Simulation summary

Formula	Symmetry	Case	Method	Mean atomic volume [Å³/atom]	measured
pyrolusite (MnO₂)	-	+2% [001] uniaxial strain	MACE-MPA-0 (machine-learned potential)	9.9	unstrained MnO2 (P42/mnm): volume 9.30 Å³/atom (diffraction)
Na₂HCl	R3̄m, rhombohedral	-1% (101̄0) biaxial strain	PBEsol+D3(BJ)	17.1	-